Simulation summary

RS-DDH predicts that SnTiSc2O7 [Cm, monoclinic] has a computed energy band gap of 6.74 eV.
DD-RSH-CAM predicts that chalcopyrite-type ZnSiP2 (+1% biaxial strain in the (001) plane) has a computed energy band gap of 1.85 eV. As measured, ZnSiP2 (chalcopyrite, I-42d) has a band gap of 2.1 eV (earlier experiments on single crystals).
optB88-vdW predicts that AlAsSiSe [P3m1, trigonal] (+1% uniaxial strain along [11-20]) has a computed energy band gap of 0.89 eV.
DD-RSH-CAM predicts that ordered Sc0.2In0.6Al0.2N [R3m, rhombohedral] (+2% uniaxial strain along [1-100]) has a computed energy band gap of 1.57 eV.
DFT-HSE06 predicts that Al2V [Cmmm, orthorhombic] has a computed energy band gap of 0.00 eV.
DFT-PBEsol gives Te3SeO8 [C2, monoclinic] (at 4 GPa) a computed energy band gap of 2.84 eV.
mTASK predicts that Sr2BaSb2 [P-3m1, trigonal] has a computed energy band gap of 1.53 eV.
M05 predicts that Bi2SrS4 [R-3m, rhombohedral] has a computed energy band gap of 2.84 eV.